Computed values

crystal  space group  case  method  remark  result  experiment
MoWTe$_4$  C2/m  two-dimensional structure, layer number N = 1  r2SCAN  -  EA 3.70 eV  -
Au$_2$RbCsSe$_2$  -  thin (010)-oriented layer, slab thickness of about 11 Å, indexed in the ordered cell, Rb atoms nearest the surface replaced with Ag  PBEsol  -  calculated E$_{gap}$ 0.92 eV  -
Nb$_2$YLaO$_8$  C2  neutral Nb$_\text{i}$, 24-atom simulation cell  r2SCAN  -  M$_{tot}$ per cell 1 μB; maximum local spin moment 0.200 μB  -
indium monoselenide  R3m  two-dimensional structure, 2 monolayers  rSCAN  -  E$_{vac}$ − E$_{VBM}$ 5.96 eV  -
epsilon-InAu$_3$  -  -  PET-OMAD-S (machine-learned potential)  -  volume per atom 17.8 Å^3/atom  volume = 17.98 Å³/atom (diffraction)
gold(I) bromide  Fddd  Se$_\text{Br}$, 1-in-16 doping, with +2% equibiaxial strain parallel to (110)  PBE  -  M$_{tot}$ per cell 1 μB; maximum local spin moment 0.336 μB  -
GaInSSe  R3m  Cl$_\text{S}$ (next to 3 In), substituted fraction x = 1/8  rev-vdW-DF2  -  calculated HOMO-LUMO energy gap ΔE$_{HL}$ 0.000 eV  -
iron(II) oxide  P4$_2$/mmc  -  PBEsol  not the ground state  a 2.735 angstrom; cell parameter along the c axis 5.198 angstrom; density ρ 6.137 g/cm^3; mean nearest-neighbour (NN) spacing 1.886 angstrom; minimum distance between any two atoms 1.886 angstrom  FeO (wüstite, NaCl type, Fm-3m): density = 5.7 g/cm³ (iron-deficient Fe1-xO)
diamond cubic Si  Fd-3m  (001) surface, 17.8 Å film, hydrogen-capped  optB88-vdW  -  E$_{vac}$ − E$_{VBM}$ 5.07 eV  -
GeSiO$_4$  C2/m  (100)-oriented surface, 8.7 Å thick film  rigid-ion Morse (force field)  -  surface energy γ 1.46 J/m2  -
Sb2Te3  R-3m  sheet, 3 layers  PBE+D3(BJ)  -  EA 4.29 eV  -
Al$_2$MgS$_2$Se$_2$  R-3m  Au$_\text{Mg}$, (0001) biaxial strain ε$_∥$ = -2.4% (ordered-cell indexing), 1 of 4 sublattice sites  HSE06  doubtful  calculated widest gap in the density of states around E$_F$ 0.987 eV; M$_{tot}$ per cell 1 μB; maximum local spin moment 0.296 μB  -